DFT (PBE) run on cubic AlCuPt (F-43m, no. 216) finished: volume = 16.0 Å³ per atom
MACE-MPA-0 (machine-learned potential) run on orthorhombic Hf2LaNaSe6 (Amm2, no. 38) finished: volume = 28.3 Å³ per atom
PBE+U run on orthorhombic Cr3HfBa4O12 (Cmmm, no. 65) finished: volume = 13.1 Å³ per atom
PET-MAD-S 1.6+D3(BJ) (machine-learned potential) run on tetragonal NbLaO4 (I41/a, no. 88), (001) in-plane biaxial strain of +1.5% finished: volume = 14.2 Å³ per atom; vs lab value: unstrained NbLaO4 (C2/c): volume 13.85 Å³/atom (diffraction)
DFT (r2SCAN) run on wurtzite Si0.5Ge0.5 finished: volume = 21.4 Å³ per atom
DFT (LDA) run on rhombohedral PtCdH6 (R-3, no. 148), at p = 3 GPa finished: volume = 8.0 Å³ per atom
PET-OMat-S (machine-learned potential) run on tetragonal Fe2KPBr (I4mm, no. 107), at p = 2 GPa finished: volume = 19.0 Å³ per atom
PBE+D3(BJ) run on trigonal GaIn3Te2Se2 (P3m1, no. 156), (0001) in-plane biaxial strain of +3% finished: volume = 32.0 Å³ per atom
DFT (PBEsol) run on InGa3P4 (Cm), +2.4% biaxial strain in the (100) plane finished: volume = 22.1 Å³ per atom
DFT (LDA) run on hexagonal ordered W0.5Mo0.5S2 (P-6m2, no. 187) finished: volume = 17.0 Å³ per atom
r2SCAN+D3(BJ) run on InAlGe (P63/mmc) (remark: doubtful: it relaxed to a cell whose proportions differ from the given one's by over 8%) finished: volume = 23.0 Å³ per atom
non-SCC DFTB (tight binding) run on orthorhombic tridymite (SiO2) (C2221, no. 20), (100) in-plane biaxial strain of -1.6% finished: volume = 13.4 Å³ per atom; vs lab value: unstrained SiO2 (C2221): volume 15.08 Å³/atom (diffraction)
DFT (LDA) run on hexagonal GaInNi8La2 (P-6m2, no. 187) finished: volume = 14.6 Å³ per atom
DFT (LDA) run on rhombohedral ordered HgS0.2Se0.8 (R3m, no. 160) finished: volume = 27.5 Å³ per atom
PET-OMAD-S+D3(BJ) (machine-learned potential) run on W2S3Se (P3m1), +1% uniaxial strain along [11-20] finished: volume = 17.2 Å³ per atom
DFT (PBE) run on Ta2WC3 (I4/mmm) finished: volume = 11.0 Å³ per atom
PET-OMat-S (machine-learned potential) run on hexagonal SnAlTi2 (P63/mmc, no. 194) finished: volume = 18.7 Å³ per atom
DFT (PBE) run on hexagonal ordered Sn0.5Ge0.5 (P63/mmc, no. 194) finished: volume = 25.2 Å³ per atom
DFT (LDA) run on trigonal ordered Mg0.75Zn0.25Se (P3m1, no. 156) finished: volume = 24.5 Å³ per atom
SevenNet-0 (machine-learned potential) run on monoclinic Hg2Pb2SeTe3 (Cm, no. 8) finished: volume = 35.8 Å³ per atom
DFT (PBEsol) run on orthorhombic Nb2Pd3Se8 (Pbam, no. 55), (001) in-plane biaxial strain of +1% finished: volume = 22.6 Å³ per atom
Buckingham (force field) run on TiO2(B) (C2/m, no. 12), (001) in-plane biaxial strain of +2.4% finished: volume = 12.4 Å³ per atom; vs lab value: unstrained TiO2 (P42/mnm): volume 10.39 Å³/atom (300 K, diffraction)
DFT (PBE) run on Sc3LuN (Pm-3m) finished: volume = 19.6 Å³ per atom
DFT (PBE) run on Mn4AuZn3 (P4/mmm), +0.5% uniaxial strain along [100] finished: volume = 14.5 Å³ per atom